Calculated properties

alpha-Zn2V2O7, -1% [001] uniaxial strain
functional: DFT-r2SCAN
unit-cell edge length a: 7.474 Å
unit-cell edge length b: 8.300 Å
lattice parameter c: 9.997 Å
theoretical density: 3.965 g/cm3
average distance from each atom to its closest neighbor: 1.740 Å
smallest first-neighbour distance of zinc: 1.940 Å
experiment: Zn2V2O7 (alpha, monoclinic, C2/c): a = 7.428, b = 8.329, c = 10.089 Å (300 K, powder XRD, on the paper's own axes)

SrPtGe3 (space group I4mm, #107), +1.2% [001] uniaxial strain
functional: DFT-r2SCAN
unit-cell edge length a: 4.495 Å
lattice parameter c: 10.23 Å
theoretical density: 8.042 g/cm3
average distance from each atom to its closest neighbor: 2.666 Å
smallest first-neighbour distance of platinum: 2.487 Å
longest Pt bond length in the first coordination shell: 2.513 Å
experiment: unstrained SrPtGe3 (BaNiSn3 type, I4mm): a = 4.486, c = 10.136 Å (powder, X-ray Rietveld refinement)

ordered In0.25Al0.75Sb0.5As0.5 (space group Cm, #8)
functional: DFT-r2SCAN
unit-cell edge length a: 14.19 Å
unit-cell edge length b: 4.254 Å
lattice parameter c: 7.365 Å
theoretical density: 4.469 g/cm3
average distance from each atom to its closest neighbor: 2.556 Å
cell angle beta (conventional cell): 99.97 deg

Ti3Pd5 (space group P4/mmm)
functional: DFT-r2SCAN
unit-cell edge length a: 3.276 Å
lattice parameter c: 11.45 Å
theoretical density: 9.135 g/cm3
average distance from each atom to its closest neighbor: 2.661 Å
smallest first-neighbour distance of palladium: 2.611 Å
longest Pd bond length in the first coordination shell: 3.276 Å
experiment: a = 3.263, c = 11.436 Å (tetragonal tP8)

FeCuN (space group P4/nmm), at 12 GPa
functional: DFT-r2SCAN
unit-cell edge length a: 2.785 Å
lattice parameter c: 7.474 Å
theoretical density: 7.642 g/cm3
average distance from each atom to its closest neighbor: 1.950 Å

ordered Cd0.5Hg0.5Se0.5Te0.5 (space group Pm, #6), +1.6% [001] uniaxial strain
functional: DFT-r2SCAN
unit-cell edge length a: 6.259 Å
unit-cell edge length b: 4.516 Å
lattice parameter c: 9.157 Å
theoretical density: 6.668 g/cm3
average distance from each atom to its closest neighbor: 2.723 Å
smallest first-neighbour distance of selenium: 2.679 Å

Na2ZnO2 (space group I4/mmm, #139)
functional: DFT-HSE06
unit-cell edge length a: 3.406 Å
lattice parameter c: 12.58 Å
theoretical density: 3.263 g/cm3
average distance from each atom to its closest neighbor: 1.987 Å

PbSe2 (space group I4/mcm, #140), at 1 GPa
functional: DFT-r2SCAN
unit-cell edge length a: 6.443 Å
lattice parameter c: 7.738 Å
theoretical density: 7.550 g/cm3
average distance from each atom to its closest neighbor: 2.642 Å
smallest first-neighbour distance of lead: 3.182 Å
longest Pb bond length in the first coordination shell: 3.182 Å
experiment: PbSe2 (I4/mcm) at ambient pressure: a = 6.427, c = 7.703 Å (powder X-ray diffraction)

ordered Al2Se1.5S1.5 (space group Cm, #8), -0.5% [001] uniaxial strain
functional: r2SCAN+D3(BJ)
unit-cell edge length a: 19.28 Å
unit-cell edge length b: 3.662 Å
lattice parameter c: 6.274 Å
theoretical density: 3.473 g/cm3
average distance from each atom to its closest neighbor: 2.317 Å
smallest first-neighbour distance of sulfur: 2.201 Å

NbMo5Ir2 (space group P-4m2, #115)
functional: DFT-r2SCAN
unit-cell edge length a: 4.994 Å
lattice parameter c: 5.003 Å
theoretical density: 12.74 g/cm3
average distance from each atom to its closest neighbor: 2.567 Å

BaAuGe3 (space group I4mm)
functional: DFT-r2SCAN
unit-cell edge length a: 4.688 Å
lattice parameter c: 10.34 Å
theoretical density: 8.070 g/cm3
average distance from each atom to its closest neighbor: 2.794 Å

ordered Mg0.5Zn0.5Se (space group R3m, #160), (0001)-plane biaxial strain: -1.5%
functional: DFT-r2SCAN
unit-cell edge length a: 4.038 Å
lattice parameter c: 20.36 Å
theoretical density: 4.291 g/cm3
average distance from each atom to its closest neighbor: 2.470 Å
smallest first-neighbour distance of magnesium: 2.515 Å
longest Mg bond length in the first coordination shell: 2.573 Å

SnGeSi4 (space group I-4m2, #119), (001)-plane biaxial strain: -0.75%
functional: DFT-r2SCAN
unit-cell edge length a: 3.965 Å
lattice parameter c: 17.15 Å
theoretical density: 3.741 g/cm3
average distance from each atom to its closest neighbor: 2.409 Å
smallest first-neighbour distance of tin: 2.548 Å
longest Sn bond length in the first coordination shell: 2.548 Å

ZnSiSO2 (space group Pmc21, #26), at 4 GPa
functional: r2SCAN+rVV10
unit-cell edge length a: 3.303 Å
unit-cell edge length b: 5.816 Å
lattice parameter c: 6.031 Å
theoretical density: 4.516 g/cm3
average distance from each atom to its closest neighbor: 1.884 Å
mean distance d_avg of the 4 nearest atoms from the Zn site: 2.188 Å

ZnN6 (space group P21/c)
functional: r2SCAN+D3(BJ)
unit-cell edge length a: 3.442 Å
unit-cell edge length b: 16.08 Å
lattice parameter c: 7.318 Å
theoretical density: 2.633 g/cm3
average distance from each atom to its closest neighbor: 1.277 Å
cell angle beta (conventional cell): 111.5 deg
experiment: a = 3.459, b = 16.261 Å (experimental cell quoted from ICSD 430428, on the paper's own axes)

InTe (space group Fm-3m), -1.2% biaxial strain in the (111) plane
functional: DFT-r2SCAN
unit-cell edge length a: 6.206 Å
theoretical density: 6.740 g/cm3
average distance from each atom to its closest neighbor: 3.103 Å
smallest first-neighbour distance of indium: 3.103 Å
longest In bond length in the first coordination shell: 3.103 Å
ε⊥ (normal to the (111) plane): 1.268 %
experiment: unstrained InTe (I4/mcm): density 6.29 g/cm³ (298 K); unstrained InTe (cubic rocksalt, Fm-3m): a = 6.18 Å (300 K, powder X-ray diffraction)